BLYP+D3(BJ) gives Sr6SnGeO2 (space group Imm2, #44) a mean atomic volume of 26 A^3/atom.

PBE predicts that PbTi2HfO6 (space group R32) has a mean atomic volume of 12 A^3/atom.

rev-vdW-DF2 gives W2NCl8 (space group P-1, #2) (-1% equibiaxial strain in (001)) a mean atomic volume of 24 A^3/atom.

r2SCAN predicts that CsCl-type TiRu (P = 4.5 GPa) has a mean atomic volume of 14 A^3/atom. When TiRu (Pm-3m) at ambient pressure is measured, the volume is 14.42 Å³/atom (diffraction).

rigid-ion Morse (force field) gives TiGeO4 (space group Cmmm, #65) a mean atomic volume of 10 A^3/atom.

r2SCAN predicts that CSi3 (space group P21/m) has a mean atomic volume of 15 A^3/atom.

PET-OMAD-S (machine-learned potential) gives Y6AlC2Pb (space group P4/mmm) a mean atomic volume of 23 A^3/atom.

r²SCAN+D3(BJ) gives InGaSeTe (space group P-6m2, #187) a mean atomic volume of 30 A^3/atom.

PBE predicts that LaAlS3 (space group R3m, #160) (P = 4.5 GPa) has a mean atomic volume of 20 A^3/atom.

LDA predicts that PtAu (space group P4/mmm, #123) has a mean atomic volume of 16 A^3/atom.

TPSS predicts that SnGeSi2O8 (space group Imm2, #44) (P = 15 GPa) has a mean atomic volume of 9 A^3/atom.

PET-OMAD-S+D3(BJ) (machine-learned potential) predicts that ScAlO3 (space group R32) has a mean atomic volume of 10 A^3/atom. As measured, ScAlO3 (Pnma) has a volume of 9.30 Å³/atom (293 K, diffraction).